Calculated properties

PbSeSnTe (space group R3m) by DFT-PBE → formation energy per atom -0.45 eV atom⁻¹
tetragonal germanium oxide, ε = +1.5% along [110], all other strain components zero by rigid-ion Morse (force field) (remark: without LO-TO splitting) → highest-frequency Γ mode without LO–TO splitting 955 cm⁻¹ [experiment: unstrained GeO2 (rutile-type, P42/mnm): highest zone-centre phonon 873 cm⁻¹ (300 K, micro-Raman spectroscopy)]
low quartz (silicon dioxide) by DFT-PBEsol → elastic stiffness constant C33 88.63 GPa, elastic stiffness constant C44 52.48 GPa [experiment: C33 106.1 GPa (quartz, single crystal), C44 58 GPa (α-quartz, single crystal, approximately constant field)]
BiAlO3 (space group R3m), +1.5% biaxial strain in the (0001) plane by DFT-r2SCAN → calculated band gap 3.10 eV